First-principles data

* rhombohedral GaSn4Sb5 (R3m): r2SCAN+rVV10 calculated lowest direct energy gap with spin–orbit effects 0.49 eV
* orthorhombic AgScSnSe3 (Cmcm): DFT-r2SCAN calculated lowest direct energy gap with spin–orbit effects 1.45 eV
* orthorhombic bismuth sulfochloride (BiSCl) (Pnma): r2SCAN+rVV10 calculated lowest direct energy gap with spin–orbit effects 1.48 eV; vs expt.: band gap = 1.89 eV (experimental value quoted from Springer Materials)
* Na2PbPa2O7 (Imm2): DFT-r2SCAN calculated lowest direct energy gap with spin–orbit effects 3.19 eV